{"formula": "wurtzite BeO", "xc": "PBE+D3", "aggregate shear modulus [GPa]": 159, "aggregate Young's modulus [GPa]": 383, "polycrystalline Poisson's ratio ν": 0.207, "c11 [GPa]": 444, "c12 [GPa]": 124, "c13 [GPa]": 86.3, "experimental value": "shear modulus 162 GPa, Young's modulus 380 GPa (reference value at or below room temperature), Poisson's ratio 0.26 (ceramic, 99.5% BeO), C11 460.6 GPa (wurtzite, single crystal, 298 K, adiabatic), C12 126.5 GPa (wurtzite, 298 K, ultrasonic), C13 88 GPa (bromellite)"}
{"formula": "skutterudite CoAs3", "xc": "r2SCAN0", "a-axis length [Å]": 8.146, "experimental value": "a = 8.206 Å (skutterudite, 298 K)"}
{"formula": "vacancy-ordered double perovskite Cs2TeBr6", "sg": "Fm-3m, No. 225", "xc": "r²SCAN", "mean atomic volume [Å³ per atom]": 38, "experimental value": "volume 35.71 Å³/atom (diffraction)"}
{"formula": "hexagonal IrSi3", "sg": "P63mc, No. 186", "xc": "LDA", "magnetization M [μ_B/atom]": 0.0}
{"formula": "spinel Cr2CdO4", "sg": "Fd-3m, No. 227", "xc": "vdW-DF3-opt2", "formation energy per atom [eV per atom]": -1.9}
{"formula": "CrB", "sg": "Cmcm", "xc": "r2SCAN+rVV10", "binding energy per atom relative to free atoms [eV per atom]": 5.46}
{"formula": "Ruddlesden-Popper TiSr2O4", "case": "structure from r2SCAN relaxation", "xc": "r2SCAN with independent particles and HSE06's gap, at 589 nm", "refractive index": 2.11, "linear birefringence": 0.0315}
{"formula": "C14 ZrAl2", "sg": "P63/mmc", "xc": "HSE06+D3", "formation energy per atom [eV per atom]": -0.6, "experimental value": "formation enthalpy -147 kJ/mol (298.15 K, value recommended from a review of earlier thermodynamic measurements)"}
{"formula": "C15 Mo2Zr", "sg": "Fd-3m, No. 227", "xc": "r2SCAN+D3", "formation energy per atom [eV per atom]": -0.1, "experimental value": "formation enthalpy -17.4 kJ/mol (powder, high-temperature direct synthesis calorimetry)"}
{"formula": "full-Heusler FeCo2Si", "xc": "B3LYP", "mean atomic volume [Å³ per atom]": 11}
{"formula": "tetragonal ZrO2", "xc": "r²SCAN", "optical permittivity ε_opt": 5.06, "experimental value": "electronic permittivity 4.9 (tetragonal, orientation average)"}
{"formula": "Ge-I", "xc": "LAK", "transverse optical phonon frequency at the Γ point [cm⁻¹]": 298, "LO(Γ) frequency [cm⁻¹]": 298, "experimental value": "zone-centre TO phonon 37.3 meV (zone-centre optical phonon), zone-centre LO phonon 302.6 cm⁻¹"}